Computed values

LAK predicts that Cd5S2Te3 (I-4m2) has a V/N of 33 Å3/atom.
HSE06 predicts that ordered Mg$_{0.2}$Zn$_{0.8}$S$_{0.6}$Se$_{0.4}$ (R3m) (uniaxial strain ∥ [1$\bar{1}$00]: +2.4%) has a V/N of 22 Å3/atom.
r2SCAN predicts that HfZrNiS$_4$ (Cm) (-1% (001) biaxial strain) has a V/N of 19 Å3/atom.
Experiment gives Lu2O3 (I213) at ambient pressure a volume of 14.02 Å³/atom (diffraction). PET-OMat-S (machine-learned potential) gives Lu$_2$O$_3$ (P$\bar{3}$m1) (P = 8 GPa) a V/N of 12 Å3/atom.
PBEsol predicts that NaZnAsO4 (I-4) (-1% uniaxial strain along [100]) has a V/N of 14 Å3/atom.
In experiments on NaCdAs (Pnma), the volume is 22.71 Å³/atom (diffraction). SOGGA predicts that half-Heusler NaCdAs has a V/N of 23 Å3/atom.
r2SCAN gives Hf3Si5C8 (P3m1) a V/N of 12 Å3/atom.
PBEsol gives ordered FrTlI$_{1.5}$Br$_{0.5}$ (Pm) a V/N of 47 Å3/atom.
SevenNet-0 (machine-learned potential) predicts that ordered InGa$_{0.5}$Al$_{0.5}$Sb$_{0.5}$As$_{2.5}$ (Cm) (uniaxial strain ∥ [001]: +4.5%) has a V/N of 28 Å3/atom.
LDA gives TiCoCuSn (F-43m) a V/N of 14 Å3/atom.
r2SCAN gives ordered MgS$_{0.5}$Te$_{0.5}$ (R3m) (+1.5% (0001) biaxial strain) a V/N of 28 Å3/atom.
r2SCAN predicts that Cs$_3$TaS$_2$Se$_2$ (Fmm2) (-1% (001) biaxial strain) has a V/N of 39 Å3/atom.
HSE06 predicts that PdNi$_2$InSb (P3m1) has a V/N of 16 Å3/atom.
PBEsol predicts that Nb8Tl (Fmmm) has a V/N of 18 Å3/atom.
PBEsol gives SrGa$_4$S$_7$ (C2/c) a V/N of 24 Å3/atom.
PBE0 predicts that ordered Hg$_{0.5}$Zn$_{0.5}$Se$_{0.75}$Te$_{0.25}$ (C2) has a V/N of 27 Å3/atom.
HSE06 predicts that Nb$_2$C (P$\bar{3}$m1) (uniaxial strain ∥ [0001]: -2.4%) has a V/N of 14 Å3/atom.
SCAN predicts that ScAgZnAl (F$\bar{4}$3m) has a V/N of 17 Å3/atom.
TPSS gives LiYSSe (R3m) a V/N of 21 Å3/atom.
Experimentally, TaGe2 (P6222) has a volume of 15.79 Å³/atom (diffraction). r2SCAN gives TaGe2 (P6222) a V/N of 16 Å3/atom.
PBEsol gives Re$_5$Ga (Cmmm) (+3% (100) biaxial strain) a V/N of 15 Å3/atom.
HSE06+D3 gives ordered GaTe$_{0.5}$S$_{0.5}$ (P6$_3$mc) a V/N of 27 Å3/atom.
GFN1-xTB (tight binding) predicts that ordered Sn$_{0.125}$Si$_{0.875}$ (P3m1) (uniaxial strain ∥ [1$\bar{1}$00]: -2.4%) has a V/N of 23 Å3/atom.
vdW-DF3-opt1 gives SnSi$_2$P$_3$ (P1) a V/N of 22 Å3/atom.
PBEsol gives V$_4$NiZn (P4/mmm) a V/N of 13 Å3/atom.
Experiment gives RuSn2 (I4/mcm) a volume of 19.37 Å³/atom (diffraction). GAM gives RuSn2 (I4/mcm) a V/N of 20 Å3/atom.
PET-MAD-S 1.6 (machine-learned potential) predicts that MgYAu$_2$ (Fm$\bar{3}$m) has a V/N of 21 Å3/atom.
r2SCAN predicts that MgYCuGa (F$\bar{4}$3m) has a V/N of 19 Å3/atom.
rVV10 predicts that PtAuSn$_4$ (P4/mmm) has a V/N of 26 Å3/atom.
PET-OMat-S (machine-learned potential) predicts that YCu$_2$GeSi (I4mm) has a V/N of 16 Å3/atom.
r2SCAN predicts that half-Heusler ZrPtPb has a V/N of 23 Å3/atom.
OFR2 predicts that YTa$_2$Ru$_3$ (P4/mmm) has a V/N of 17 Å3/atom.